Computed values

| compound | symmetry | system | experiment | theory | result |
|---|---|---|---|---|---|
| CuCoY4S2 | Amm2, No. 38 | under biaxial strain of +1.5% in the (001) plane | - | DFT-LDA | electronic density of states near the Fermi level (within about 0.2 eV) 0.638 states/eV per atom |
| NbTaLu2N4O2 | Pm, No. 6 | - | - | MACE-MPA-0 (machine-learned potential) | K0 150 GPa |
| PdW | P4/nmm, No. 129 | - | - | GGA-PBEsol | electronic density of states near the Fermi level (within about 0.2 eV) 1.097 states/eV per atom; Fermi velocity averaged over the Fermi surface 2.587 10⁵ m/s |
| Sb2Se2Te | R3m, No. 160 | - | a = 4.112, c = 29.495 Å (diffraction) | r²SCAN+rVV10 | a 4.118 Å; unit-cell parameter c 29.57 Å; mass per unit volume 6.070 g cm⁻³; average nearest-neighbor distance 2.908 Å |
| VTaGe | Imma, No. 74 | - | - | r²SCAN | volume per atom 15.0 Å³/atom |
| VCr2CdO6 | R3, No. 146 | [11-20] axis strained uniaxially by +2% | - | HSEsol | calculated bandgap energy 2.21 eV |
| Hg3MgTe4 | R3m | - | - | GAM | volume per atom 38.5 Å³/atom |
| Ta3As2 | P4/m | - | - | r²SCAN | mass per unit volume 13.52 g cm⁻³; average nearest-neighbor distance 2.609 Å; a 9.931 Å; unit-cell parameter c 3.452 Å; average distance from the Ta site to the atoms in its nearest-neighbour shell 2.758 Å |
| ordered CoGa0.75Al0.25 | R-3m, No. 166 | - | - | PBEsol+DMFT | calculated bandgap energy 0.00 eV |
| C16H14IN3S2 | P1, No. 1 | at 6 gigapascals | - | r²SCAN+D3(BJ) | volume per atom 8.8 Å³/atom |
| Ti2C | P-3m1, No. 164 | at the lattice parameters of Zr2C | - | HSE | electronic density of states near the Fermi level (within about 0.2 eV) 0.625 states/eV per atom; Fermi velocity averaged over the Fermi surface 3.046 10⁵ m/s |
| CB4Cl6O | R3m, No. 160 | - | - | MS1 | calculated bandgap energy 4.67 eV |